Crystal	Symmetry	Case	Method	Remark	Result	measured
ZnSiN2	R-3m	-	MACE-MPA-0 (machine-learned potential)	-	ΔEf -0.3 eV per atom	-
trigonal NbZr₂N₃	P3̄m1, No. 164	(101̄0)-oriented surface, 5.6-Å-thick slab	PBEsol	doubtful: it includes the strain energy of another functional's geometry	surface energy σ 2.7 J m-2	-
triclinic Ta₂ScYO₈	P1, No. 1	-	PBEsol	-	mass density 7.628 g/cc; average nearest-neighbor distance 2.021 angstrom; unit-cell edge length a 5.065 angstrom; unit-cell edge length b 5.121 angstrom; cell parameter along the c axis 5.292 angstrom; average distance between Y and its 7 nearest neighbours 2.265 angstrom	-
tetragonal SnAgLiAs₂	P4̄m2, No. 115	-	PBE	-	volume per atom 24 Å³/atom	-
tetragonal SiO₂	I4̄, No. 82	(110)-oriented surface, 6.3-Å-thick slab	AM05	-	EA 4.6 eV	SiO2 (amorphous): electron affinity 0.9 eV (298 K)
Ga2TeS	P-6m2	neutral Ga-on-S antisite, under +1.5% of biaxial strain in the (0001) plane (on the ordered crystal's own axes), 32-atom cell, from the pure elements	PBE+D3(BJ)	-	E_f 2.6 eV	-
corundum V₂O₃	R3̄c, No. 167	-	LDA	-	magnetic moment per atom 0.4 μ_B/atom	-
trigonal Si₃CSn₂	P3m1, No. 156	neutral C_Si (next to 1 C), 24-atom cell, chemical potentials of the pure elements	PET-OMat-S (machine-learned potential)	-	E_f 2.1 eV	-
emplectite (BiCuS₂)	-	-	PBE	-	calculated band gap Eg 0.5 eV	band gap 1.65 eV
RuO2	P42/mnm	Bi substituting for Ru, 25% Bi	rev-vdW-DF2	-	density of states within about 0.4 eV of the Fermi energy 0.655 states/eV per atom	-
triclinic ZnCd₂MgTe₂S₂	P1, No. 1	-	GLLB-SC	-	calculated band gap Eg 2.5 eV	-
trigonal ordered WS₁.₇₅Te₀.₂₅	P3m1, No. 156	neutral V_S (site 3 of 7), 36-atom supercell	GFN1-xTB (tight binding)	-	calculated widest band gap in the vicinity of the Fermi level 0.552 eV; calculated E_LUMO − E_HOMO 0.552 eV	-
GeSb₂Se₄	-	Te_Se (site 4 of 4) in a sheet, site fraction 1/16	r2SCAN+rVV10	doubtful	VBM depth below vacuum 4.8 eV	-
beta-H₂NiO₂	-	at a (0001) biaxial strain of +0.75%	PBEsol	-	maximum atom-resolved spin moment 1.590 μ_B	unstrained H2NiO2 (beta, brucite type, P-3m1): ordered moment 2 μB (powder, for Ni, neutron diffraction)
orthorhombic Sn₂NiCu₅	Pmm2, No. 25	neutral V_Sn (site 1 of 2), 32-atom supercell	r2SCAN+rVV10	-	density of states within about 0.4 eV of the Fermi energy 0.381 states/eV per atom	-
cubic SnMg₄SiO₈	F4̄3m, No. 216	-	SevenNet-0 (machine-learned potential)	-	ΔEf -2.5 eV per atom	-
orthorhombic Ru₂SrBaO₆	Amm2, No. 38	-	PBE	-	unit-cell edge length a 7.531 angstrom; unit-cell edge length b 3.278 angstrom; cell parameter along the c axis 10.47 angstrom	-
monoclinic BiSb	P2/m, No. 10	-	PBEsol	-	shortest interatomic distance 2.925 angstrom	-
tetragonal In₃SbP₂	I4̄m2, No. 119	-	PET-OMat-S (machine-learned potential)	-	elastic stiffness constant C44 31.32 GPa; max. Γ phonon freq. (computed cell) 282.1 cm^-1; Voigt-Reuss-Hill Poisson ratio ν_VRH 0.287; empirically estimated Vickers hardness 3.622 GPa; polycrystalline longitudinal elastic wave velocity vl 4.034 km/s; shear sound speed (polycrystalline) 2.204 km/s	-
monoclinic HfLi₂O₃	C2/m, No. 12	(100)-oriented surface, 14.0-Å-thick slab	LDA	-	VBM depth below vacuum 6.3 eV	-
In2GaAlO6	R3	neutral In-on-Al antisite, 40-atom cell, from the pure elements	SevenNet-l3i5 (machine-learned potential)	-	E_f 4.0 eV	-
rhombohedral AlInS₃	R32, No. 155	Sn_In, site fraction 1/6	PBE	-	unit-cell edge length a 6.407 angstrom; cell parameter along the c axis 17.14 angstrom; average nearest-neighbor distance at the 6-coordinate dopant site 2.702 angstrom; relative change in volume per atom 0.893 %	-
hexagonal Co₃Si	P6₃/mmc, No. 194	(0001)-oriented surface, 3.9-Å-thick slab	LDA	-	density of states within about 0.2 eV of the Fermi energy 1.211 states/eV per atom; spin polarization ratio near the Fermi energy -76.86 %; maximum atom-resolved spin moment 1.409 μ_B	-
CoSi2	-	(110) film, about 9 Å thick, with V for the outermost Si	vdW-DF-C09	-	density of states within about 0.2 eV of the Fermi energy 0.746 states/eV per atom	-
HfS3	P21/m	sheet, 2 layers	PET-OMat-S+D3(BJ) (machine-learned potential)	-	cleavage energy Ecl 0.4 J m-2	-
orthorhombic CdPbSe₂	Pmn2₁, No. 31	(100)-oriented surface, 8.1-Å-thick slab	r2SCAN	-	EA 3.9 eV	-
monoclinic TiZrBiNaO₆	Cm, No. 8	-	LAK	doubtful: it includes the strain energy of another functional's geometry	enthalpy of mixing ΔH_mix from the C2/m end members NaBiTi₂O₆ and NaBiZr₂O₆ 4.466 meV per atom	-
trigonal ordered Cd₀.₇₅Zn₀.₂₅Se	P3m1, No. 156	As_Se (site 1 of 4), x_As = 6.25%	PBE	doubtful: the moment doesn't fit the electron count, so bands are partly filled on this k-mesh	calculated widest band gap in the vicinity of the Fermi level 0.369 eV; calculated E_LUMO − E_HOMO 0.000 eV	-
orthorhombic Al₃AsSb₂	Imm2, No. 44	-	PET-OMat-S (machine-learned potential)	-	ΔEf -0.2 eV per atom	-
B1 PbTe	-	(001)-oriented surface, 19.3-Å-thick slab	PBEsol	-	EA 3.7 eV	PbTe (cubic, Fm-3m): electron affinity 4.6 eV (298 K)
cubic ordered Ba₀.₅Sr₀.₅	Pm3̄m, No. 221	-	r2SCAN	-	density of states within about 0.4 eV of the Fermi energy 1.498 states/eV per atom; modulus of rigidity (Hill average) 5.16 GPa; polycrystalline Young's modulus (Hill) 13.14 GPa; mixing energy relative to Sr and Ba in the Im3̄m structure 5.854 meV per atom; Voigt-Reuss-Hill Poisson ratio ν_VRH 0.273	-
IrCo3Ni2	P-3m1	(10-10) surface, 6.6 Å film	PBEsol	-	density of states within about 0.2 eV of the Fermi energy 1.513 states/eV per atom; spin polarization ratio near the Fermi energy -54.26 %; maximum atom-resolved spin moment 1.876 μ_B	-